Calculated properties

ordered Ge<sub>0.25</sub>Si<sub>0.75</sub> (Fmm2) by PET-OMAD-S (machine-learned potential) → ΔH<sub>f</sub> 0.11 eV/atom
Al1 As3 Ga4 In1 P3 (P1) by GGA-PBE → electron effective mass 0.09 m_0
lanthanum oxide iodide (P4/nmm), nanosheet, layer count 1 by DFT-LDA → cleavage energy 0.16 J/m²
Mo1 O8 Ta2 V1 (Cm) by GGA-PBE (remark: doubtful: the cell and its end members may not have kept one structure) → enthalpy of mixing ΔH<sub>mix</sub> from the Cm end members MoV<sub>3</sub>O<sub>8</sub> and MoTa<sub>3</sub>O<sub>8</sub> -37.78 meV per atom
Al6 Cu2 Ru1 (P-3m1), (10-10)-oriented surface, 14.1 Å thick film by GGA-PBE → mean NN distance 2.481 angstrom, height difference between the highest and lowest nuclei in the film 12.84 angstrom, shortest interatomic contact 2.426 angstrom
Hf1 O8 Ti2 Zr1 (P422) by PBEsol+U → atomic volume 10.4 Å³/atom
ordered Si<sub>0.5</sub>Sn<sub>0.5</sub> (Pmm2), (100)-oriented surface, H-terminated 6.3 Å slab by GGA-PBEsol → distance between the slab's top and bottom atomic planes, not counting H 4.306 angstrom, closest contact distance among atoms other than hydrogen 2.338 angstrom
α-cristobalite germanium(IV) oxide (P4<sub>1</sub>2<sub>1</sub>2), (001)-oriented surface, 11.0 Å thick film by PBE+D3(BJ) → E<sub>vac</sub> − E<sub>VBM</sub> 7.84 eV
ordered NbAl<sub>0.5</sub>Ga<sub>2.5</sub> (Cmmm) by GGA-PBE → enthalpy of mixing ΔH<sub>mix</sub> from the I4/mmm end members NbGa<sub>3</sub> and NbAl<sub>3</sub> 12.76 meV per atom
CuO, sheet by GGA-PBE → work function 4.75 eV
TiSi2-type titanium digermanide, Hf atom occupying a Ti lattice site (Hf<sub>Ti</sub>), 25% Hf doping by r²SCAN → unit-cell parameter a 5.078 angstrom, cell length b 8.692 angstrom, c lattice constant 8.846 angstrom, average distance from the dopant site to its 10 nearest neighbors 2.839 angstrom, change in average atomic volume 2.754 %
As1 Ga3 Sb2 (I-4m2), (100)-oriented surface, 6.3 Å thick film by GGA-PBE (remark: doubtful: it includes the strain energy of another functional's geometry) → γ<sub>surf</sub> 0.49 J/m²
Al1 As1 In1 P1 (R3m), (11-20)-oriented surface, 12.2 Å thick film by HSE06@PBE → calculated bandgap 1.65 eV
Ga1 In2 Sb3 (Imm2), (010)-oriented surface, 13.8 Å thick film by PW91 → E<sub>vac</sub> − E<sub>VBM</sub> 4.35 eV
Al2O3 (Pbcn), neutral O vacancy (site 2 of 2), 40-atom cell by r2SCAN0 → calculated widest band gap in the vicinity of the Fermi level 5.634 eV, calculated energy gap between occupied and unoccupied states 5.634 eV; vs experiment: undoped Al2O3 (α, R-3c): band gap 8.8 eV (direct)
CsGaS2-mC16 (C2/c), (001) surface, 11.1 Å film by HSE → E<sub>vac</sub> − E<sub>CBM</sub> 2.25 eV
ordered Ge<sub>0.75</sub>Si<sub>0.25</sub>O<sub>2</sub> (C2), In atom occupying a Ge lattice site (In<sub>Ge</sub>) (site 2 of 2), site fraction 1/6 by GGA-PBEsol → substitution energy 3.53 eV
6R-calcium disilicide by GGA-PBE → calculated bandgap 0.00 eV; vs experiment: band gap 0 eV (6-layer polytype, metallic, no gap)
SnGe3 (P-4m2), neutral Ge vacancy (next to 2 Ge and 2 Sn), 32-atom cell by GGA-PBEsol → average DOS within approximately ±0.4 eV of the Fermi level 0.251 states/eV per atom
BiSbSeTe2 (R3m), sheet, 3 layers by rev-vdW-DF2 (remark: doubtful) → E<sub>vac</sub> − E<sub>CBM</sub> 4.65 eV
Hf3 Se5 Te1, nanosheet by r²SCAN → E<sub>vac</sub> − E<sub>CBM</sub> 4.89 eV
TaN (P-62m) by AM05 → average DOS within approximately ±0.2 eV of the Fermi level 0.096 states/eV per atom
palladium, (10-10)-cut slab, thickness ~9 Å, Co replacing the outermost Pd atoms by GGA-PBE → net magnetic moment μ 1.12 μ_B/atom
As2 Ga2 In3 P3 (Cm), (010)-oriented surface, 8.3 Å thick film by GGA-PBE → mean NN distance 2.453 angstrom, height difference between the highest and lowest nuclei in the film 7.018 angstrom, shortest interatomic contact 2.354 angstrom
Ga8Te3Se3S2 (Pm) by PBE+D3(BJ) → unit-cell parameter a 6.643 angstrom, cell length b 3.865 angstrom, c lattice constant 16.14 angstrom
titanium, (0001)-cut slab, thickness ~9 Å, Ta replacing the outermost Ti atoms by GGA-PBE → work function 4.95 eV
ordered ZnS<sub>0.5</sub>Se<sub>0.5</sub> (P6<sub>3</sub>mc), Ga atom occupying a Zn lattice site (Ga<sub>Zn</sub>) (next to 1 S and 3 Se), site fraction 1/16 by PBE+D3(BJ) (remark: doubtful: the moment doesn't fit the electron count, so bands are partly filled on this k-mesh) → total magnetization of the cell 0.646 μB, maximum spin magnetic moment on a single atom 0.261 μB
CoNiSi4, (100) film, about 8 Å thick ({110} on the underlying cubic axes), with Pt for the outermost Co by GGA-PBEsol → mean NN distance 2.306 angstrom, geometric thickness (center to center of the outermost atoms) 5.936 angstrom, distance from a substituent to the closest unsubstituted atom of the slab 2.443 angstrom
ordered Ge<sub>1.5</sub>Si<sub>1.5</sub>N<sub>4</sub> (P-6), C atom occupying a N lattice site (C<sub>N</sub>) (next to 3 Si), site fraction 1/16 by r²SCAN → unit-cell parameter a 7.887 angstrom, c lattice constant 2.987 angstrom, average distance from the dopant site to its 3 nearest neighbors 1.823 angstrom, change in average atomic volume 1.525 %
Al1 In2 N3 (Cmc2<sub>1</sub>), (100)-oriented surface, 15.3 Å thick film by PET-OMat-S (machine-learned potential) → γ<sub>surf</sub> 1.45 J/m²
Bi3 Sb1 Te6 (Pm), nanosheet, 2L by HSE → E<sub>vac</sub> − E<sub>CBM</sub> 4.31 eV
hcp Al (P63/mmc), (11-20) surface, 9.9 Å film by GGA-PBEsol → work function 4.11 eV; vs experiment: Al (Fm-3m): work function 4.28 eV (clean metal electrode)